BaCrCuO5Y [No. 99] was studied in SCAN, where its magnetic moment equals 0.32 μB/atom.

MnNi [No. 123] (under uniaxial strain of -1.5% in the [001] direction) was studied in DFT-r2SCAN, where its magnetic moment equals 0.00 μB/atom.

Within PBE+rVV10L, Hf3VCN3 [Amm2] is found to have a magnetic moment of 0.12 μB/atom.

Within PBEsol+U, Ni2O4Si [No. 227] (FM) is found to have a magnetic moment of 0.57 μB/atom.

Within DFT-PBE, NbO6RuSr2 [No. 87] (-1.5% (001) biaxial strain) is found to have a magnetic moment of 0.09 μB/atom.

L12 FeNi3 was studied in DFT (LDA), where its magnetic moment equals 1.15 μB/atom. Measurements on it find a saturation moment per atom of 1.2 μB (Cu3Au type, 0 K, ordered state).

F5FeKNa [No. 12] was studied in PBE+U, where its magnetic moment equals 0.00 μB/atom.

Within RPBE, an ultrathin sheet of Cl2CrGaS2 is found to have a magnetic moment of 0.50 μB/atom.

Within SCAN, CdMnSeTe [No. 160] (under uniaxial strain of -1% in the [0001] direction) (remark: not the ground state) is found to have a magnetic moment of 1.25 μB/atom.

Within DFT (LDA), Fe2O6SrZr [No. 123] (pressurized to 16 GPa) is found to have a magnetic moment of 0.28 μB/atom.

CoRh [No. 187] was studied in DFT-PBEsol, where its magnetic moment equals 1.18 μB/atom.

Se4VY [No. 187] (using the BiVSe4 cell parameters) was studied in DFT (LDA), where its magnetic moment equals 0.15 μB/atom.

Within DFT-HSE06, an ultrathin sheet of ClFe2P is found to have a magnetic moment of 1.50 μB/atom.

Within DFT-r2SCAN, Co3Cu5 [No. 187] is found to have a magnetic moment of 0.70 μB/atom.

Al2O6ScTi [No. 164] was studied in DFT-PBEsol, where its magnetic moment equals 0.10 μB/atom.

Within DFT-r2SCAN, CeO4V [No. 141] is found to have a magnetic moment of 0.17 μB/atom.

Within DFT-PBE, NiW3 [Fm-3m] (on the lattice of TaW3) is found to have a magnetic moment of 0.00 μB/atom.

Within DFT-PBEsol, LaCeH6 [R-3m] is found to have a magnetic moment of 0.13 μB/atom.

Within DFT-PBEsol, AlCo2Ir [No. 71] (-1.5% strain along [100], no Poisson relaxation) is found to have a magnetic moment of 0.82 μB/atom.

MnC2O6 [P21/c] (-2.4% biaxial strain in the (001) plane) was studied in r2SCAN+D3(BJ), where its magnetic moment equals 0.33 μB/atom.

Within DFT-PBEsol, B6Fe4La3Ru4 [No. 42] ([010]–[100] shear strain: +4.5%) is found to have a magnetic moment of 0.15 μB/atom.

CrNiO4Rb3 [No. 63] was studied in DFT-r2SCAN, where its magnetic moment equals 0.33 μB/atom.

N5V2Zr3 [No. 71] was studied in LAK, where its magnetic moment equals 0.47 μB/atom.

MgNiO6Ti2 [No. 146] (-1% (0001) biaxial strain) was studied in DFT-HSE06, where its magnetic moment equals 0.20 μB/atom.

Fe8CuNi3 [P-3m1] was studied in DFT-r2SCAN, where its magnetic moment equals 2.07 μB/atom.

FeS2Se2V [No. 187] was studied in r2SCAN+rVV10, where its magnetic moment equals 0.44 μB/atom.

Within PBEsol+U, GdRu2Si2 [I4/mmm] is found to have a magnetic moment of 1.44 μB/atom. Experiment gives it a saturation moment per atom of 1.4 μB (ThCr2Si2-type tetragonal, forced ferromagnetic, single crystal, 5 K, magnetization).

MoReS4 [No. 187] was studied in rev-vdW-DF2, where its magnetic moment equals 0.05 μB/atom.

Within DFT-PBEsol, FeMn2Ni4Pt [No. 25] is found to have a magnetic moment of 1.25 μB/atom.

Within DFT-HSE06, CrLaO6Te [No. 163] (under uniaxial strain of +2.25% in the [11-20] direction) is found to have a magnetic moment of 0.33 μB/atom.

Ag2CdFeF7 [Imma] was studied in DFT-r2SCAN, where its magnetic moment equals 0.00 μB/atom.

Fe2MnNi6Pd3 [No. 25] (+0.8% (001) biaxial strain) was studied in optB88-vdW, where its magnetic moment equals 1.18 μB/atom.